DFT results

Crystal, Space group, System, Method, Result, measured
RuAgF6, P-31c, at 10 GPa, HSE06, a-axis lattice constant 4.930 angstrom; unit-cell edge length c 9.340 angstrom; calculated density 5.455 g/cm³; average nearest-neighbor distance 1.905 angstrom; d_min(F–first shell) 1.843 angstrom; longest F bond length in the first coordination shell 1.843 angstrom, -
CaFe₂BiO₆, R3, spins ferromagnetic, r²SCAN, a-axis lattice constant 5.466 angstrom; unit-cell edge length c 13.35 angstrom; calculated density 6.588 g/cm³; average nearest-neighbor distance 2.017 angstrom, -
HfIr₅Al₄, P4/mmm, +1.5% uniaxial strain along [001], r²SCAN, a-axis lattice constant 2.961 angstrom; unit-cell edge length c 16.24 angstrom; calculated density 14.54 g/cm³; average nearest-neighbor distance 2.615 angstrom; d_min(Hf–first shell) 2.855 angstrom; longest Hf bond length in the first coordination shell 2.961 angstrom, -
Hf3ZrO8, Amm2, -, r²SCAN, a-axis lattice constant 3.583 angstrom; unit-cell parameter b 7.165 angstrom; unit-cell edge length c 10.42 angstrom; calculated density 9.371 g/cm³; average nearest-neighbor distance 2.062 angstrom; d_min(Zr–first shell) 2.069 angstrom, -
CsGeTaS₅, P1̄, +1.2% biaxial strain in the (001) plane, r²SCAN, a-axis lattice constant 7.171 angstrom; unit-cell parameter b 7.564 angstrom; unit-cell edge length c 9.347 angstrom; calculated density 4.067 g/cm³; average nearest-neighbor distance 2.417 angstrom; d_min(Ta–first shell) 2.303 angstrom, "CsGeTaS5 (P-1): a = 7.012, b = 7.202, c = 9.267 Å (cell quoted from ICSD entry 417875, on the paper's own axes); unstrained CsGeTaS5 (triclinic, P-1): density = 4.363 g/cm³ (calculated from X-ray cell)"
Sc₅AgS₈, F4̄3m, -0.5% biaxial strain in the (111) plane, HSE06, a-axis lattice constant 10.72 angstrom; calculated density 3.176 g/cm³; average nearest-neighbor distance 2.496 angstrom; d_min(Sc–first shell) 2.466 angstrom; longest Sc bond length in the first coordination shell 2.660 angstrom; εzz (z normal to the (111) plane) 0.470 %, -
CuC₂N₃, Cmcm, -, r2SCAN+D3(BJ), a-axis lattice constant 3.391 angstrom; unit-cell parameter b 5.817 angstrom; unit-cell edge length c 15.62 angstrom; calculated density 2.794 g/cm³; average nearest-neighbor distance 1.289 angstrom, "a = 3.563, b = 6.111, c = 15.259 Å (293 K, powder X-ray diffraction, on the paper's own axes)"
YIr₂B₂, Fddd, -, r²SCAN, a-axis lattice constant 5.815 angstrom; unit-cell parameter b 9.283 angstrom; unit-cell edge length c 10.79 angstrom; calculated density 11.29 g/cm³; average nearest-neighbor distance 2.245 angstrom, "a = 5.751, b = 9.247, c = 10.832 Å (diffraction, on the paper's own axes)"
InAl2NSb2, Cm, -, r²SCAN, a-axis lattice constant 13.92 angstrom; unit-cell parameter b 3.138 angstrom; unit-cell edge length c 6.636 angstrom; calculated density 5.076 g/cm³; average nearest-neighbor distance 2.324 angstrom; lattice angle β of the conventional cell 105.8 degrees, -
ZrNbSi₂Bi₂, P4mm, +2.4% uniaxial strain along [001], r²SCAN, a-axis lattice constant 3.745 angstrom; unit-cell edge length c 8.888 angstrom; calculated density 8.767 g/cm³; average nearest-neighbor distance 2.793 angstrom; d_min(Si–first shell) 2.648 angstrom; longest Si bond length in the first coordination shell 2.821 angstrom, -
NbCo₃, I4/mmm, at 6 GPa, PBEsol, a-axis lattice constant 3.568 angstrom; unit-cell edge length c 7.174 angstrom; calculated density 9.805 g/cm³; average nearest-neighbor distance 2.523 angstrom; d_min(Nb–first shell) 2.523 angstrom; longest Nb bond length in the first coordination shell 2.530 angstrom, -
C₄H₈N₂O₃, P2₁, -, HSE06+D3, a-axis lattice constant 5.045 angstrom; unit-cell parameter b 6.671 angstrom; unit-cell edge length c 8.004 angstrom; calculated density 1.629 g/cm³; average nearest-neighbor distance 1.112 angstrom; lattice angle β of the conventional cell 91.50 degrees, "a = 5.062, b = 6.7, c = 8.054 Å (single crystal, 90 K, single-crystal X-ray diffraction, on the paper's own axes)"
NdSb2O4Cl, P4/mmm, -, PBEsol, a-axis lattice constant 3.803 angstrom; unit-cell edge length c 8.668 angstrom; calculated density 6.454 g/cm³; average nearest-neighbor distance 2.331 angstrom, -
CaSrV₂O₆, I4̄2m, at 4 GPa, r²SCAN, a-axis lattice constant 5.333 angstrom; unit-cell edge length c 7.587 angstrom; calculated density 5.012 g/cm³; average nearest-neighbor distance 2.026 angstrom; average nearest-neighbor distance at the 6-coordinate V site 1.895 angstrom, -
TiMnO₄, P2₁/c, -2% biaxial strain in the (001) plane, r²SCAN, a-axis lattice constant 5.255 angstrom; unit-cell parameter b 4.419 angstrom; unit-cell edge length c 5.390 angstrom; calculated density 4.814 g/cm³; average nearest-neighbor distance 1.879 angstrom; d_min(Mn–first shell) 1.856 angstrom, -
Sr₃Hg₂P₄, C2/m, -, r²SCAN, a-axis lattice constant 16.18 angstrom; unit-cell parameter b 4.391 angstrom; unit-cell edge length c 6.819 angstrom; calculated density 5.842 g/cm³; average nearest-neighbor distance 2.700 angstrom; lattice angle β of the conventional cell 112.4 degrees, -
FeIr₆Cu, P4/mmm, -, r²SCAN, a-axis lattice constant 3.811 angstrom; unit-cell edge length c 7.588 angstrom; calculated density 19.17 g/cm³; average nearest-neighbor distance 2.683 angstrom; d_min(Ir–first shell) 2.678 angstrom; longest Ir bond length in the first coordination shell 2.699 angstrom, -
beta-GaS, -, -, HSE06+D3, a-axis lattice constant 3.584 angstrom; unit-cell edge length c 15.80 angstrom; calculated density 3.846 g/cm³; average nearest-neighbor distance 2.327 angstrom; d_min(S–first shell) 2.327 angstrom; longest S bond length in the first coordination shell 2.327 angstrom, "a = 3.57, c = 15.4 Å (hexagonal), density = 3.86 g/cm³ (298 K)"
Ga₂AlP₃, Cm, +2% biaxial strain in the (010) plane, r²SCAN, a-axis lattice constant 14.61 angstrom; unit-cell parameter b 3.810 angstrom; unit-cell edge length c 9.383 angstrom; calculated density 3.428 g/cm³; average nearest-neighbor distance 2.374 angstrom; d_min(Al–first shell) 2.372 angstrom, -
Ba4MgCr5O15, P2/m, -, PBE+U, a-axis lattice constant 8.780 angstrom; unit-cell parameter b 3.901 angstrom; unit-cell edge length c 8.919 angstrom; lattice angle β of the conventional cell 92.30 degrees, -
rock-salt InN, Fm-3m, -, r²SCAN, a-axis lattice constant 4.655 angstrom; calculated density 8.482 g/cm³; average nearest-neighbor distance 2.328 angstrom, InN (P63mc): density = 6.88 g/cm³
Sn₅Ge₆C, P3m1, -, r²SCAN, a-axis lattice constant 4.187 angstrom; unit-cell edge length c 20.64 angstrom; calculated density 5.518 g/cm³; average nearest-neighbor distance 2.467 angstrom, -
Ag₅Pd₃Al, Imm2, -1.2% biaxial strain in the (010) plane, r²SCAN, a-axis lattice constant 3.833 angstrom; unit-cell parameter b 8.892 angstrom; unit-cell edge length c 8.443 angstrom; calculated density 10.22 g/cm³; average nearest-neighbor distance 2.719 angstrom; d_min(Al–first shell) 2.653 angstrom, -
MgZn2HgSe4, C2, -, HSE06, a-axis lattice constant 8.342 angstrom; unit-cell parameter b 11.65 angstrom; unit-cell edge length c 5.900 angstrom; calculated density 5.497 g/cm³; average nearest-neighbor distance 2.509 angstrom, -
Ca₂MnI₆, P3̄1m, at 1 GPa, r2SCAN+rVV10, a-axis lattice constant 7.457 angstrom; unit-cell edge length c 6.778 angstrom; calculated density 4.560 g/cm³; average nearest-neighbor distance 2.961 angstrom, -
TaS2, R-3m, -2% uniaxial strain along [0001], r2SCAN+D3(BJ), a-axis lattice constant 3.368 angstrom; unit-cell edge length c 35.16 angstrom; calculated density 7.071 g/cm³; average nearest-neighbor distance 2.463 angstrom; d_min(S–first shell) 2.463 angstrom; longest S bond length in the first coordination shell 2.464 angstrom, "unstrained TaS2 (phase not stated): density = 6.86 g/cm³; unstrained TaS2 (γ, C19 type, R-3m): a = 3.32 Å (X-ray diffraction)"
Nb₄W₅, I4/mmm, -, r²SCAN, a-axis lattice constant 9.676 angstrom; unit-cell edge length c 3.208 angstrom; calculated density 14.27 g/cm³; average nearest-neighbor distance 2.760 angstrom; d_min(Nb–first shell) 2.757 angstrom; longest Nb bond length in the first coordination shell 3.334 angstrom, -
HfCoNiSi2, Cccm, +2.4% biaxial strain in the (001) plane, r²SCAN, a-axis lattice constant 5.334 angstrom; unit-cell parameter b 9.877 angstrom; unit-cell edge length c 5.162 angstrom; calculated density 8.603 g/cm³; average nearest-neighbor distance 2.372 angstrom; d_min(Ni–first shell) 2.275 angstrom, -
Co4Rh5Zn, P4/mmm, -, PBEsol, a-axis lattice constant 2.634 angstrom; unit-cell edge length c 17.72 angstrom; calculated density 11.02 g/cm³; average nearest-neighbor distance 2.544 angstrom; d_min(Co–first shell) 2.518 angstrom; longest Co bond length in the first coordination shell 2.634 angstrom, -
MnFe₅Pd₂, Pmmm, -, r²SCAN, a-axis lattice constant 4.135 angstrom; unit-cell parameter b 4.191 angstrom; unit-cell edge length c 6.108 angstrom; calculated density 8.582 g/cm³; average nearest-neighbor distance 2.549 angstrom; d_min(Fe–first shell) 2.517 angstrom, -
Pb₂Si₅C₄Ge₃, R3m, at 1 GPa, r²SCAN, a-axis lattice constant 3.221 angstrom; unit-cell edge length c 79.30 angstrom; calculated density 5.737 g/cm³; average nearest-neighbor distance 2.113 angstrom, -
zinc-blende BeS, F-43m, -, HSE06, a-axis lattice constant 4.851 angstrom; calculated density 2.390 g/cm³; average nearest-neighbor distance 2.101 angstrom; d_min(S–first shell) 2.101 angstrom; longest S bond length in the first coordination shell 2.101 angstrom, "a = 4.86 Å (sphalerite, powder), density = 2.36 g/cm³ (ZnS type)"